Calculations on a neutral Pt vacancy (site 2 of 5) in VPt12Au3 in P4/mmm (32-atom cell, from the pure elements) with r2SCAN meta-GGA yield a defect formation energy of 0.7 eV.
Calculations on Nb substituting for Sc (site 2 of 3) in Sc5Ir6Sn in C2/m (1 in 10) with rev-vdW-DF2 (remark: doubtful: it includes the strain energy of another functional's geometry) yield a substitution energy of 1.5 eV.
With r²SCAN+rVV10, we obtain for a Si substitutional on Ge (Si_Ge) in Pd6Ge2As in P31m (1/12 substitution) a density of states within about 0.4 eV of the Fermi level of 0.249 states/eV per atom.
With LAK, we obtain for Ge substituting for C in V2AlC MAX phase in P63/mmc (1 in 8) (remark: doubtful: it includes the strain energy of another functional's geometry) a substitution energy of 5.3 eV.
Calculations on a Ta substitutional on In (Ta_In) (6-fold site) in Ni2In3 in P-3m1 (1/18 substitution) with r2SCAN meta-GGA yield a lattice constant a of 4.369 Å, a lattice constant c of 5.303 Å, a mean distance from the doped site to its 6 nearest neighbours of 2.527 Å and a change in volume per atom of -0.372 %.
With r²SCAN+D3(BJ), we obtain for W3Mo2S5Se5 in Cm a mean spacing of the layers of 6.382 Å.
With DFT (PBEsol), we obtain for VPd3 in Pm-3m a density of states within about 0.2 eV of the Fermi level of 1.157 states/eV per atom, a mean Fermi velocity of 2.121 10⁵ m/s, a spin polarisation near the Fermi level of 88.96 %, a shear modulus (Hill average) of 95.68 GPa, a Young's modulus (Hill average) of 249.4 GPa and an elastic constant C11 of 294.6 GPa. Measurements on VPd3 (I4/mmm) find a shear modulus of 75.5 GPa (ultrasonic sound velocities at 10 MHz).
With HSE06 hybrid DFT, we obtain for a neutral missing S atom (V_S) in CaMnOS in Cmc2_1 (supercell size: 32 atoms) (remark: not the ground state) a largest shift of a host atom of 0.306 Å.
Calculations on the (10-10) surface plane of U2Ni3Al in P6_3/mmc (slab thickness = 8.9 Å) with r2SCAN meta-GGA yield a net moment of 0.8 μB per atom.
With DFT-LDA, we obtain for AgCu5Zn4 in P4/mmm a density of states within about 0.2 eV of the Fermi level of 0.261 states/eV per atom.
With r2SCAN meta-GGA, we obtain for AuAg in Imma a lattice constant a of 4.105 Å, a lattice constant b of 4.151 Å, a lattice constant c of 40.88 Å, a density of 14.53 g/cm³, a mean distance to the nearest neighbour of 2.896 Å and a shortest distance between two atoms of 2.894 Å.
With r2SCAN meta-GGA, we obtain for a two-dimensional (2D) nanosheet of AgGaP2S6 in C2 (2-layer stack) an electron affinity of 4.4 eV.
With r2SCAN meta-GGA, we obtain for a neutral H interstitial defect (H_i) in K3BiAs6Se12 in P-3 (supercell size: 44 atoms) a computed widest gap near the Fermi level of 0.937 eV and a computed gap between filled and empty levels of 0.346 eV.
Calculations on Sr3Ca5Ni2S12 in R32 with r2SCAN meta-GGA yield an energy of formation of -1.7 eV per atom.
Calculations on a sheet of YFBr2 in P63/mmc (3 layers) with rev-vdW-DF2 yield an electron affinity of 3.8 eV.
With PBEsol+DMFT, we obtain for the (100) surface plane of SmCoSb2 in P4/nmm (slab thickness = 4.3 Å) a largest lasting moment of a d shell in the paramagnet of 0.297 μB, a largest instantaneous moment of a d shell of 1.427 μB and a mass enhancement of the quasiparticles of 1.335.